Computed values

| Crystal | Symmetry | Case | lab value | Functional | Result |
|---|---|---|---|---|---|
| rhombohedral YbCr(BO₃)₂ | R-3 | - | - | r2SCAN+U | theoretical density 5.70 g/cm^3; decomposition energy (negative if stable) 15 meV per atom |
| trigonal Cu₂CoCrO₄ | P-3m1 | - | - | r2SCAN+U | formation energy -1.39 eV/atom |
| KPtO(BO3) | P21/m | - | - | HSE06 | theoretical smallest valence-to-conduction band separation at the same k-point 1.96 eV |
| tetragonal TlAlTe₂ | I-4m2 | - | - | PBE | average volume per atom 33.1 Å^3/atom |
| KBe4As3 | R-3m | no spin | - | r2SCAN | compression modulus 60 GPa |
| hexagonal BaCdGe | P6₃/mmc | - | - | PBE | theoretical density 5.71 g/cm^3; decomposition energy (negative if stable) -31 meV per atom; crystal binding energy relative to isolated atoms 2.61 eV/atom; electronic density of states at the Fermi level N(EF) 0.13 per eV per atom |
| TaVO4 | Cmmm | - | - | r2SCAN | magnetization M 0.00 μB per atom |
| Sr3CaSiI4 | C2/m | - | - | HSE06 | theoretical smallest valence-to-conduction band separation at the same k-point 0.88 eV |
| PrGa2 | P6/mmm | - | volume = 22.66 Å³/atom (diffraction) | r2SCAN | average volume per atom 22.9 Å^3/atom |
| α-LiBO₂ | - | - | - | r2SCAN | G-modulus 36 GPa; Young's modulus 91 GPa |
| CsRb2BiF6 | R3 | - | - | r2SCAN | average volume per atom 23.3 Å^3/atom |
| cubic Sr₃EuS₄ | Pm-3m | - | - | PBE | average volume per atom 27.2 Å^3/atom |